Simulation summary

lanthanum tantalate [#115] | GW (G₀W₀@PBE) | computed electronic band gap: 3.1 eV
molybdenum disulphide, 2D form, +3.6% biaxial strain in its plane | HSE06@PBE | VBM depth below vacuum: 5.9 eV
H2TeO4 [P212121], -0.75% biaxial strain in the (001) plane | r²SCAN+D3(BJ) | longest H bond length in the first coordination shell: 1.006 Å | strain perpendicular to the (001) plane: 0.760 %
Pt3Pb2TeS [R3m] | PET-OMAD-S (machine-learned potential) (remark: doubtful: it relaxed to a cell whose proportions differ from the given one's by over 8%) | lowest q = 0 optical phonon frequency ν_opt (minus sign if imaginary): 31.09 cm⁻¹
Se4SnZr, 2D form | PET-OMat-S+D3(BJ) (machine-learned potential) (remark: without LO-TO splitting) | ω_max(Γ): 255 cm⁻¹
AlBiFe2O6 [#146], -2.4% biaxial strain in the (0001) plane, other dimensions held | PBE | net magnetization: 0.0 Bohr magnetons per atom
Ag2Al2Se3Te [C2] | PBE | volumetric mass density: 4.923 g/cm³ | mean NN distance: 2.518 Å | unit-cell parameter a: 12.83 Å | lattice parameter b: 6.081 Å | lattice constant c: 6.179 Å | β (conventional cell): 117.4 °
4H-ZnS [P63mc], started as P63mc (form 1) | PBE+D3 | formation energy: -0.9 eV/atom [experiment: ZnS (phase not stated): formation enthalpy -48.5 kcal/mol (298 K)]
sodium yttrium oxide [#141] | MACE-MPA-0 (machine-learned potential) | atomic volume: 14 Å³ per atom [experiment: NaYO2 (C2/c): volume 13.62 Å³/atom (diffraction)]
tetragonal BTO [#99] | PBE0 | computed direct gap E_g,dir: 4.408 eV [experiment: smallest direct gap 3.05 eV (298 K, optical absorption)]
MoSe4W [#51] | GFN1-xTB (tight binding) (remark: doubtful: it relaxed to a cell whose proportions differ from the given one's by over 8%) | atomic volume: 19 Å³ per atom
Ta2NbC3 [P-3m1] | MACE-MPA-0 (machine-learned potential) | elastic constant C44: 233.0 GPa
Eu3Pd4In4 [I-43m] | MACE-MPA-0 (machine-learned potential) | bulk modulus: 63 GPa
AlGaInP3 [#44], +2% biaxial strain in the (001) plane | PBEsol | unit-cell parameter a: 4.025 Å | lattice parameter b: 4.033 Å | lattice constant c: 16.47 Å | volumetric mass density: 3.782 g/cm³ | mean NN distance: 2.414 Å | smallest first-neighbour distance of gallium: 2.392 Å
CaNb2O6Sr [#225] | MACE-MPA-0 (machine-learned potential) | atomic volume: 13 Å³ per atom
Fe2CoPt [P2/m], on the lattice of Fe2CoNi | PBE | electronic DOS in a window of about ±0.2 eV centered on the Fermi energy: 0.808 states/eV per atom | average v_F: 3.223 10⁵ m/s | spin polarization near the Fermi level: -50.64 % | highest spin magnetic moment among all atomic sites: 2.605 Bohr magnetons